Measurements on undoped ZnO (phase not stated) find a band gap of 3.37 eV (bulk literature value). At the HSE06 hybrid DFT level, an Y_Zn center in B1 ZnO (6.25% Y) shows a calculated maximum gap around the Fermi energy of 2.359 eV and a calculated highest occupied to lowest unoccupied eigenvalue gap of 0.000 eV. Measurements on Ag2V4O11 (C2/m) find a band gap of 2.0 eV (nanostructure, diffuse reflectance). At the DD-r2SCANH level, Ag2V4O11 (space group P-1) shows a calculated maximum gap around the Fermi energy of 2.437 eV and a calculated highest occupied to lowest unoccupied eigenvalue gap of 2.437 eV. At the HSE12 level, a neutral V_Ca center in BaCaBiBr (space group R-3m) (32-atom cell) shows a calculated maximum gap around the Fermi energy of 1.538 eV, a total magnetic moment per cell of 2 μ_B and a highest spin moment of any atom of 0.374 μ_B. According to r2SCAN meta-GGA, MgCdZn4S6 (space group R3) has a calculated maximum gap around the Fermi energy of 2.636 eV and a calculated highest occupied to lowest unoccupied eigenvalue gap of 2.636 eV. In experiments on Cu2ZnGeS4 (Pmn21), the band gap is 2.2 eV (orthorhombic). According to DD-RSH-CAM, wurtzite-stannite Cu2ZnGeS4 (space group Pmn21) has a calculated maximum gap around the Fermi energy of 2.277 eV and a calculated highest occupied to lowest unoccupied eigenvalue gap of 2.277 eV. In experiments on undoped SrHfO3 (cubic perovskite, Pm-3m), the band gap is 6.1 eV. According to r2SCANh, a Ta_Hf center in tetragonal perovskite SrHfO3 (25% Ta) (remark: doubtful: the cells may be in different spin or electronic states, so their differences needn't come from the stated change) has a calculated maximum gap around the Fermi energy of 4.547 eV. At the HSE06 hybrid DFT level, a Sb_Te center (site 2 of 3) in Cd3SeTe2 (space group P-4m2) (1 in 8) shows a calculated maximum gap around the Fermi energy of 0.883 eV and a calculated highest occupied to lowest unoccupied eigenvalue gap of 0.000 eV. According to HISS, a neutral V_P center (next to 3 Al and 1 Ga) in GaAl7P8 (space group P-42m) (64-atom cell) has a calculated maximum gap around the Fermi energy of 1.552 eV, a calculated highest occupied to lowest unoccupied eigenvalue gap of 0.789 eV, a total magnetic moment per cell of 1 μ_B and a highest spin moment of any atom of 0.210 μ_B. At the DD-RSH-CAM level, a Be_Ni center in spinel Ni2GeO4 (1 in 8) shows a calculated maximum gap around the Fermi energy of 4.559 eV, a calculated highest occupied to lowest unoccupied eigenvalue gap of 4.559 eV, a total magnetic moment per cell of 14 μ_B and a highest spin moment of any atom of 1.833 μ_B. At the DFT-LDA level, a sheet of Cu2MoSe4 shows a calculated maximum gap around the Fermi energy of 0.902 eV and a calculated highest occupied to lowest unoccupied eigenvalue gap of 0.902 eV. At the M08-HX level, a Te_Cl center (site 1 of 2) in FrAuCl3 (space group I4/mmm) (1 in 24) (remark: doubtful) shows a calculated maximum gap around the Fermi energy of 3.496 eV and a calculated highest occupied to lowest unoccupied eigenvalue gap of 3.496 eV. At the r2SCAN meta-GGA level, a Sr_Rb center in RbKCd2As2 (space group P4mm) (1 in 4) shows a calculated maximum gap around the Fermi energy of 0.481 eV and a calculated highest occupied to lowest unoccupied eigenvalue gap of 0.000 eV. At the OFR2 level, Ta2NbVO10 (space group Amm2) shows a calculated maximum gap around the Fermi energy of 2.096 eV and a calculated highest occupied to lowest unoccupied eigenvalue gap of 2.096 eV. According to HSE06 hybrid DFT, a neutral Ga vacancy (site 2 of 3) in Ga3Al3N5P (space group Pm) (24-atom cell) (remark: doubtful) has a calculated maximum gap around the Fermi energy of 0.368 eV. At the RS-DDH level, a neutral Ta_In center in InTaO4 (space group Pnc2) (24-atom cell) (remark: doubtful: the moment doesn't fit the electron count, so bands are partly filled on this k-mesh) shows a calculated maximum gap around the Fermi energy of 4.157 eV, a calculated highest occupied to lowest unoccupied eigenvalue gap of 0.000 eV, a total magnetic moment per cell of 1.5 μ_B and a highest spin moment of any atom of 0.696 μ_B. According to HSE06 hybrid DFT, Pb4SSeTe2 (space group R-3m) has a calculated maximum gap around the Fermi energy of 0.988 eV and a calculated highest occupied to lowest unoccupied eigenvalue gap of 0.988 eV.